DFT results

Crystal	Space group	Functional	Remark	Mean atomic volume [Å^3/atom]	experiment
SrCa3Ir2Au2In8	Cm	r2SCAN	-	24	-
Mn4Al3Zn	I4/mmm	HSE06	doubtful	16	-
CeY2Cd9	Immm	PBEsol	-	22	-
Fe₄RuTi₅	P4/mmm	PBEsol	-	13	-
Pb₃Al₂La₂Ge	P3m1	SevenNet-0 (machine-learned potential)	-	29	-
WPd2Au2	Cm	PBEsol	-	15	-
NiRu₂V	P4/mmm	PBEsol	-	12	-
PdW₂	P4/nmm	GAM	-	16	-
CdZn₂Be₂SSe₄	Imm2	PBEsol	-	20	-
GaInAl₄P₄As₂	Cm	MACE-MPA-0 (machine-learned potential)	-	22	-
Er4Co4BC3	Fmmm	PBEsol	-	15	-
La2Al4SnSi3	Amm2	PBEsol	-	20	-
KMgSbCl6	P312	PBEsol	-	29	-
ferrous oxide	Fm3̄m	mBEEF	-	10	volume 10.12 Å³/atom (298 K, diffraction)
SnPbSTe	C2/m	PET-OMat-S (machine-learned potential)	-	30	-
Al₈RhCoRu₆	Cmmm	PET-OMat-S (machine-learned potential)	-	13	-